r2SCAN+U predicts that manganese uranate (MnUO4) (space group Imma) has a formation energy of -2.99 eV/atom. DFT (r2SCAN) predicts that Cu7Rh (space group Fm-3m) has a formation energy of 0.00 eV/atom. r2SCAN+rVV10 gives Si4SeS3 (space group P-1) a formation energy of -0.07 eV/atom. DFT (r2SCAN) gives Ti6Ge5 (space group Ibam) a formation energy of -0.71 eV/atom. Experimentally, it has a formation enthalpy of -771.1 kJ/mol, or -0.7265 eV/atom (powder, 298 K, Knudsen effusion mass spectrometry). r2SCANh predicts that Sr3Ge2O7 (space group P21/c) has a formation energy of -2.66 eV/atom. DFT (r2SCAN) gives Tl4Sc5 (space group P63/mcm) a formation energy of -0.37 eV/atom. rev-vdW-DF2 gives beta-calcium nitride a formation energy of -0.95 eV/atom. In the lab, Ca3N2 (Ia-3) shows a formation enthalpy of -439.3 kJ/mol (single crystal, 298 K). DFT (r2SCAN) predicts that V4C3 (space group Cmmm) has a formation energy of -0.58 eV/atom.